diantimony trisulfide in Pnma, orthorhombic / PBE+D3(BJ) / volume: 23.4 Å³ per atom [measured: volume = 24.30 Å³/atom (diffraction)]
ordered Si1.5Sn0.5C in P3m1, trigonal / SevenNet-0 (machine-learned potential) / volume: 15.6 Å³ per atom
CoNiBr4 in C2/m / rev-vdW-DF2 / volume: 23.3 Å³ per atom
O5SnW in Pmc2_1, orthorhombic / RPBE / volume: 13.9 Å³ per atom
Pt3Li2 in C2/m / GGA-PBEsol / volume: 13.8 Å³ per atom
Cs3KO6Pb2 in Pm, monoclinic / SevenNet-0 (machine-learned potential) / volume: 22.8 Å³ per atom
Cs2BrCl in Fm-3m / PET-OMAD-S (machine-learned potential) / volume: 35.9 Å³ per atom
ordered Sn0.375Ge0.625 in P-43m, cubic / GGA-PBE / volume: 28.5 Å³ per atom
ordered Sn0.5Si0.5O2 in C2, monoclinic / PBEsol+D3 (remark: doubtful: it relaxed to a cell whose proportions differ from the given one's by over 8%) / volume: 15.5 Å³ per atom
K4O6SiSn in P2_1/m, monoclinic / LDA / volume: 15.0 Å³ per atom
Ru2TaV in P4/mmm, tetragonal / PET-OMat-S (machine-learned potential) / volume: 14.8 Å³ per atom
BiSb3Se6 in Cm, monoclinic / rev-vdW-DF2 / volume: 27.6 Å³ per atom
Cr2MoN4W in Fmm2, orthorhombic / LDA (remark: doubtful) / volume: 8.9 Å³ per atom
indium(II) telluride in P6_3/mmc, hexagonal / PBE+D3(BJ) / volume: 35.4 Å³ per atom [measured: InTe (Fm-3m): volume = 29.22 Å³/atom (diffraction)]
Ge3Li4N4O4Sn in P1, triclinic / GGA-PBEsol / volume: 11.4 Å³ per atom
AlGa2P3 in Cc, monoclinic / GFN1-xTB (tight binding) / volume: 22.1 Å³ per atom